KRb₃Li₄Te₄ (I4mm) by r2SCAN -> volume 32.0 Å³ per atom
θ-Al2Cu (I4/mcm), +1.2% biaxial strain in the (100) plane by PBEsol -> volume 14.7 Å³ per atom [experimental value: unstrained Al2Cu (I4/mcm): volume 14.96 Å³/atom (diffraction)]